crystal; symmetry; method; mean atomic volume [A^3/atom]; experiment
LiY₇Ni₇TiF₄₀; No. 1; r2SCAN+U; 14.2; -
Sr2Ni2ScO4Cl2F; Cmcm; r2SCAN+rVV10; 14.7; -
Ti₂Co₂Ga₁₀H; No. 107; r²SCAN; 14.1; -
Ac₂O₃; No. 137; HSE06; 20.3; Ac2O3 (P-3m1): volume 18.16 Å³/atom (diffraction)
PbIn₁₅O₂₄; No. 3; HSE06; 13.2; -
LuMo₃; No. 129; r²SCAN; 18.3; -
Zr₂MoCN; No. 129; r²SCAN; 13.3; -
Pt₁₄CuGe; No. 3; r²SCAN; 15.1; -
GaAl3O6; P21/c; HSE06; 9.6; -
CrTe₃; No. 2; r2SCAN+D4; 29.0; -
Bi₄Rh₆O₁₉; No. 1; r²SCAN; 12.6; -
MgZn₃TeS₃; No. 31; r2SCAN+rVV10; 22.2; -
Mg₂As₂O₇; No. 15; r²SCAN; 12.2; Mg2As2O7 (C2/m): volume 11.77 Å³/atom (diffraction)
Zr₂Si₂TeSe; No. 99; r2SCAN+rVV10; 20.5; -
Sr₂ScAlO₅; No. 46; r²SCAN; 13.7; -
NiTi(PO₄)₂; No. 11; r2SCAN+U; 11.4; -